Computed values

Compound, Space group, System, Theory, Result, observed
FeCo2Si, Fm-3m, "+3% strain along [111], no Poisson relaxation", DFT (PBEsol), D(E) averaged from about 0.2 eV below to about 0.2 eV above EF 1.219 states/eV per atom; mean carrier speed at the Fermi energy 2.085 10⁵ m/s; spin polarization near EF -69.69 %; maximum site-projected spin moment 2.720 Bohr magnetons; MAE per atom (> 0 for easy axis) 0.029 meV/atom; MAE density (easy axis if positive) 0.420 MJ/m³, "unstrained FeCo2Si (L2_1 full Heusler, Fm-3m): ordered moment = 2.6 μB (for Fe, 300 K, XMCD at L2)"
CdAg7, Fmmm, in the Ag7In lattice, hybrid DFT (HSE06), D(E) averaged from about 0.2 eV below to about 0.2 eV above EF 0.242 states/eV per atom, -